Calculated properties

formula  space group  system  functional  remark  result  expt.
PbSi2GeSn2  P3m1, no. 156  -  PBEsol  -  theoretical density 5.597 g cm⁻³; mean NN distance 2.630 angstrom; a 4.308 angstrom; c-axis length 10.59 angstrom; avg. distance from Si to its 4 NNs 2.628 angstrom; avg. distance from Pb to its 4 NNs 2.676 angstrom  -
SnGeSTe  R3m, no. 160  substitutional bismuth impurity at the germanium site, 1 in 7  r2SCAN+rVV10  -  substitution energy 0.50 eV  -
alane  R-3c, no. 167  (11-20) surface plane, 6.7 Å film  PBE  -  valence band maximum below the vacuum level 6.50 eV  -
Si3C2Ge  Imm2  (100) surface, 6.5 Å film  r²SCAN  -  E_vac − E_CBM 4.78 eV  -
In3GaN3As  Amm2, no. 38  -  PBEsol  -  calculated Eg 0.00 eV  -
hexagonal lithium iodide  -  (10-10) surface plane, 7.9 Å film  PBE+D3(BJ)  -  calculated Eg 4.42 eV  LiI (P63mc): optical gap 6.12 eV (film, exciton spectrum)
Hf2SSe2Te  -  two-dimensional crystal  HSEsol  -  calculated Eg 0.71 eV  -
Ta2Si  I4/mcm  -  AM05  -  DOS near EF (about ±0.4 eV) 0.587 states/eV per atom  -
CsRbTl2Cl6  F-43m, no. 216  -  PBEsol+D3  doubtful: it includes the strain energy of another functional's geometry  alloy formation enthalpy from the Fm-3m parent compounds CsTlCl3 and RbTlCl3 0.058 meV atom⁻¹  -
Fe3CoNi4B4  Amm2, no. 38  -  LAK  -  DOS near EF (about ±0.4 eV) 0.540 states/eV per atom; spin polarisation in the vicinity of the Fermi level -47.96 %; maximum local spin moment 2.723 μB  -
Sc2InN3  P-3m1  (10-10) surface, 5.6 Å film  HSE06+D3(BJ)-ATM  -  calculated Eg 0.97 eV  -
molybdenum mononitride  P6_3/mmc, no. 194  substitutional ruthenium impurity at the molybdenum site (site 1 of 2), 1 in 16  PBE  -  a 2.873 angstrom; c-axis length 11.39 angstrom; mean distance between the dopant and its 6 nearest neighbours 2.264 angstrom; ΔV_atom/V_atom 0.415 %  -